DFT results

Formula  Space group  Case  Theory  Remark  Result  expt.
ordered In0.25Ga0.75As  Pmm2, no. 25  ε_biax = -1% in the (010) plane  HSE  without LO-TO splitting  highest Γ-point phonon frequency 271 cm⁻¹  -
ordered Ga0.75Al0.25N  P3m1, no. 156  ε_biax = -1.2% in the (0001) plane  GGA-PBEsol  -  atomic volume 11.0 Å³ per atom  -
AlMgN3Si  P21, no. 4  -  r²SCAN+rVV10  -  ΔH_f -1.51 eV per atom  -
RuTa2W2  Fmmm, no. 69  -  r²SCAN  -  DOS near E_F (about ±0.4 eV) 0.665 states/eV per atom  -
La4Lu2O9  P3m1, no. 156  -  GGA-PBEsol  -  calculated bandgap 3.66 eV  -
CGa2O  P-4m2, no. 115  -  PET-OMat-S (machine-learned potential)  without LO-TO splitting  highest Γ-point phonon frequency 698 cm⁻¹  -
ordered Ba0.5Ca0.5S  R-3m, no. 166  ε_biax = +1.6% in the (0001) plane  WC  -  atomic volume 27.4 Å³ per atom  -
ordered MnS0.25Te0.75  R3m, no. 160  cell parameters taken from Zn4STe3  HSE  -  largest atomic spin magnetic moment 4.595 Bohr magnetons  -
AgHg2GaTe4  I-42m  -  WC  -  frequency of the lowest Γ-point optical mode (negative values denote imaginary frequencies) 13.79 cm⁻¹  -
In3Ni2  P-3m1, no. 164  -1.6% [11-20] uniaxial strain  GGA-PBEsol  -  atomic volume 17.2 Å³ per atom  unstrained In3Ni2 (P-3m1): volume = 17.65 Å³/atom (diffraction)
ordered Sr1.5Ca0.5Ga  P4/mmm, no. 123  -  GGA-PBEsol  -  ΔH_f -0.25 eV per atom  -
InOSr3  Pm-3m, no. 221  ε_biax = -1% in the (001) plane  SevenNet-l3i5 (machine-learned potential)  -  atomic volume 28.5 Å³ per atom  -